## bcc iridium
GGA-PBE results
volume: 15.1 Å³/atom
measured: Ir (Fm-3m): volume = 14.15 Å³/atom (diffraction)